DFT results

HSE06 predicts that AgLaSrSSe2 [No. 63] (remark: without LO-TO splitting) has an ω_max(Γ) of 241 cm-1. PBEsol predicts that dreyerite (VBiO4) (remark: without LO-TO splitting) has an ω_max(Γ) of 862 cm-1. In experiments on it, the highest zone-centre phonon is 858 cm⁻¹ (Raman).